{"compound": "HgCrO4 (mercuric chromate)", "space_group": "Cmcm, no. 63", "method": "HSE06", "calculated bandgap energy [eV]": 2.70}
{"compound": "ScHfCN", "space_group": "P4/nmm, no. 129", "method": "r2SCAN", "D_calc [g/cm^3]": 8.64, "cohesive energy per atom [eV/atom]": 7.30, "electronic DOS g(EF) [per eV per atom]": 0.075}
{"compound": "copper zirconium bromide (Cu2ZrBr6)", "space_group": "C2, no. 5", "method": "HSE06", "calculated minimum direct band gap [eV]": 2.86}
{"compound": "B33 ZrNi", "space_group": "Cmcm, no. 63", "method": "r2SCAN", "heat of formation [eV/atom]": -0.46, "expt.": "formation enthalpy = -101 kJ/mol (298 K, direct synthesis calorimetry)"}
{"compound": "Tl2O (thallium(I) oxide)", "space_group": "R-3m, no. 166", "system": "(10-17) surface plane", "method": "r²SCAN+rVV10", "surface energy σ [J/m²]": 0.31}
{"compound": "Ba2Pd2Sn", "space_group": "C2/c", "system": "(100) surface", "method": "r2SCAN", "E_vac − EF [eV]": 2.05}
{"compound": "lead magnesium iodide (PbMg2I6)", "space_group": "P-31m, no. 162", "method": "r²SCAN+rVV10", "net magnetic moment μ [Bohr magnetons per atom]": 0.00}
{"compound": "intermetallic Ca2PdPt", "space_group": "Fm-3m, no. 225", "system": "(110) surface plane", "method": "r2SCAN", "E_vac − EF [eV]": 3.13}
{"compound": "ScO(OH) (scandium oxyhydroxide)", "space_group": "Cmc2_1, no. 36", "method": "r²SCAN+rVV10", "D_calc [g/cm^3]": 3.09, "decomposition energy ΔEd (compound minus competing phases) [meV/atom]": 15, "cohesive energy per atom [eV/atom]": 5.91, "expt.": "ScO(OH) (orthorhombic, Cmcm): density = 3020 kg/m³"}
{"compound": "PtAl2 (C1) at Al richness 0.8", "method": "VASP (PBEsol)", "area fraction of {100} facets [%]": 17.2, "fraction of the surface made up of the dominant crystal faces [%]": 69.2, "spread in electron work function (EWF) [meV]": 159, "average surface stress [N/m]": -0.450}
{"compound": "BaCaSiO4", "space_group": "Pnma, no. 62", "method": "r2SCAN", "D_calc [g/cm^3]": 4.35, "decomposition energy ΔEd (compound minus competing phases) [meV/atom]": 24, "cohesive energy per atom [eV/atom]": 6.16}
{"compound": "intermetallic LuPdPb", "space_group": "F-43m, no. 216", "system": "(100) surface plane, another cut of the same face", "method": "r²SCAN+rVV10", "surface energy σ [J/m²]": 1.35}
{"compound": "kyawthuite (bismuth antimonate)", "method": "PET-OMat, on slabs that it relaxed and DFT didn't", "area-weighted surface energy ⟨γ⟩ from the Wulff construction (MLIP-relaxed slabs, no DFT relaxation) [J/m²]": 0.66, "percentage of total facet area on the dominant form of the equilibrium habit, from slabs relaxed by a machine-learned force field (MLFF) alone [%]": 48, "equilibrium morphology flatness (slabs optimized with a machine-learning force field alone)": 1.01, "Wulff shape elongation (slabs relaxed with an MLIP only)": 1.12, "ECS sphericity from surface slabs optimised with an ML potential alone": 0.86}
{"compound": "antifluorite magnesium plumbide", "system": "(111) surface plane", "method": "PBE", "surface energy σ [J/m²]": 0.39}
{"compound": "praseodymium palladium phosphide (PrPdP)", "space_group": "P6_3/mmc, no. 194", "method": "r2SCAN", "D_calc [g/cm^3]": 7.49, "decomposition energy ΔEd (compound minus competing phases) [meV/atom]": -58, "electronic DOS g(EF) [per eV per atom]": 0.29}
{"compound": "strontium cadmium fluoride (Sr3CdF8)", "space_group": "Pm-3m, no. 221", "method": "r²SCAN+rVV10", "energy gain on self-trapping of an excess electron [eV]": 0.89, "self-trapped electron level depth [eV]": 3.02}